Computed values

cadmium silicon diphosphide chalcopyrite, Cd-site Mg, sublattice concentration 1/8 by MVS => theoretical largest spacing between adjacent energy levels near the Fermi level 1.806 eV, theoretical energy of the lowest unoccupied state relative to the highest occupied state 1.806 eV [expt.: undoped CdSiP2 (chalcopyrite, I-42d): band gap = 2.1 eV (77 K, pseudodirect)]
scandium orthovanadate (ScVO4) (space group Cmcm), vanadium-site Nb, sublattice concentration 1/6 by DFT (PBEsol) => theoretical largest spacing between adjacent energy levels near the Fermi level 3.096 eV, theoretical energy of the lowest unoccupied state relative to the highest occupied state 3.096 eV [expt.: undoped ScVO4 (I41/amd): optical gap = 3.49 eV (77 K, lowest band of the luminescence excitation spectrum)]
RbPbSbCl6 (space group P312), neutral O interstitial, 27-atom cell by DFT (PBEsol) => theoretical largest spacing between adjacent energy levels near the Fermi level 2.627 eV, theoretical energy of the lowest unoccupied state relative to the highest occupied state 2.627 eV
MgCd5S2Te4 (space group Cm), neutral Te vacancy (site 3 of 4), 24-atom cell by hybrid DFT (HSE06) => theoretical largest spacing between adjacent energy levels near the Fermi level 1.483 eV, theoretical energy of the lowest unoccupied state relative to the highest occupied state 1.483 eV
demicheleite-(Cl) (BiSCl) (space group Pnma), Mg substituting for Bi, 25% Mg by GW (G0W0 from HSE06) => theoretical largest spacing between adjacent energy levels near the Fermi level 1.423 eV, theoretical energy of the lowest unoccupied state relative to the highest occupied state 1.050 eV [expt.: undoped BiSCl (Pnma): band gap = 1.89 eV (experimental value quoted from Springer Materials)]
beta-zinc molybdenum oxide by hybrid DFT (HSE06) => theoretical largest spacing between adjacent energy levels near the Fermi level 3.562 eV, theoretical energy of the lowest unoccupied state relative to the highest occupied state 3.562 eV [expt.: band gap = 3.22 eV (wolframite)]
thorium lead iodide (ThPbI6) (space group P-31c), I-site Br, sublattice concentration 1/24 by r2SCAN+rVV10 => theoretical largest spacing between adjacent energy levels near the Fermi level 2.754 eV, theoretical energy of the lowest unoccupied state relative to the highest occupied state 2.754 eV
GaAl3P3As (space group Cm), Ga-site Si, sublattice concentration 1/4 by SCAN+rVV10 => theoretical largest spacing between adjacent energy levels near the Fermi level 1.681 eV, theoretical energy of the lowest unoccupied state relative to the highest occupied state 0.000 eV
tin selenide (SnSe5) (space group C2/m), Sn-site Al, sublattice concentration 1/6 by HSE06+D3(BJ) => theoretical largest spacing between adjacent energy levels near the Fermi level 0.822 eV, theoretical energy of the lowest unoccupied state relative to the highest occupied state 0.000 eV
AgCu2PS4 (space group Pmn2_1) by AM05 => theoretical largest spacing between adjacent energy levels near the Fermi level 1.192 eV, theoretical energy of the lowest unoccupied state relative to the highest occupied state 1.192 eV
magnesium telluride (MgTe) (space group R-3m), neutral vacancy on the Te sublattice, 28-site supercell by HSE06+D3(BJ) => theoretical largest spacing between adjacent energy levels near the Fermi level 2.217 eV, theoretical energy of the lowest unoccupied state relative to the highest occupied state 2.217 eV [expt.: undoped MgTe (phase not stated): band gap = 3.5 eV (approximate value)]
CdRh2O4 (space group Fd-3m), neutral Rh-on-Cd antisite, 28-atom cell by hybrid DFT (HSE06) => theoretical largest spacing between adjacent energy levels near the Fermi level 2.064 eV, theoretical energy of the lowest unoccupied state relative to the highest occupied state 2.064 eV, total spin magnetic moment of the cell 3 μB, maximum atom-resolved spin moment 1.871 μB
wurtzite BP (space group P63mc), As substituting for B, 1 in 24 by GFN1-xTB (tight binding) (remark: doubtful) => theoretical largest spacing between adjacent energy levels near the Fermi level 1.071 eV [expt.: undoped BP (F-43m): band gap = 2.0 eV (300 K)]
vesignieite (BaH2Cu3V2O10) (space group C2/m), neutral antisite vanadium on the Cu sublattice (2-fold site), 36-site supercell by TPSSh (remark: not the ground state; doubtful: the run may have ended in a false, metastable or unconverged electronic or spin state) => theoretical largest spacing between adjacent energy levels near the Fermi level 0.733 eV, theoretical energy of the lowest unoccupied state relative to the highest occupied state 0.341 eV, total spin magnetic moment of the cell 4 μB, maximum atom-resolved spin moment 0.712 μB
cesium manganese fluoride (Cs2MnF5) (space group P4/mmm), Mn-site Mg, sublattice concentration 1/4 by DFT (PBEsol) (remark: not the ground state; doubtful) => theoretical largest spacing between adjacent energy levels near the Fermi level 0.800 eV
CaMg2PAs (space group P3m1), neutral antisite P on the As sublattice, 45-site supercell by hybrid DFT (HSE06) => theoretical largest spacing between adjacent energy levels near the Fermi level 2.037 eV, theoretical energy of the lowest unoccupied state relative to the highest occupied state 2.037 eV
barium zirconium oxide (BaZrO3) (space group I4/mcm) by HSE12s => theoretical largest spacing between adjacent energy levels near the Fermi level 4.965 eV, theoretical energy of the lowest unoccupied state relative to the highest occupied state 4.965 eV [expt.: BaZrO3 (cubic perovskite, Pm-3m): band gap = 4.8 eV (powder, UV-visible spectroscopy)]
indium gallium aluminum arsenide (In3GaAl4As8) (space group Cm), In-site B (site 3 of 3), sublattice concentration 1/6 by DFT (PBEsol) => theoretical largest spacing between adjacent energy levels near the Fermi level 0.581 eV, theoretical energy of the lowest unoccupied state relative to the highest occupied state 0.581 eV
calcium lanthanum hafnium oxide (CaLa2HfO6) (space group P2_1/c), Ca-site Na, sublattice concentration 1/4 by DFT (r2SCAN) => theoretical largest spacing between adjacent energy levels near the Fermi level 4.971 eV, theoretical energy of the lowest unoccupied state relative to the highest occupied state 0.000 eV
CsRbCd2P2 (space group P-3m1), neutral Cs-on-Rb antisite, 24-atom cell by hybrid DFT (HSE06) => theoretical largest spacing between adjacent energy levels near the Fermi level 1.027 eV, theoretical energy of the lowest unoccupied state relative to the highest occupied state 1.027 eV
YTiNO2 (space group I2_12_12_1), N-site C, sublattice concentration 1/8 by HISS => theoretical largest spacing between adjacent energy levels near the Fermi level 1.863 eV, theoretical energy of the lowest unoccupied state relative to the highest occupied state 1.863 eV, total spin magnetic moment of the cell 1 μB, maximum atom-resolved spin moment 0.466 μB
boron disulfide (BS2) (space group P2_1/c), S-site Te (site 2 of 4), doped with 6.25% tellurium by HISS+SOC => theoretical largest spacing between adjacent energy levels near the Fermi level 3.266 eV, theoretical energy of the lowest unoccupied state relative to the highest occupied state 3.266 eV
tin platinum sulfide (Sn4PtS10) (space group P-3m1) by HSE06+D3(BJ) => theoretical largest spacing between adjacent energy levels near the Fermi level 1.598 eV, theoretical energy of the lowest unoccupied state relative to the highest occupied state 1.598 eV
cubic perovskite caesium manganese chloride by MS-B86bl => theoretical largest spacing between adjacent energy levels near the Fermi level 3.564 eV, theoretical energy of the lowest unoccupied state relative to the highest occupied state 3.564 eV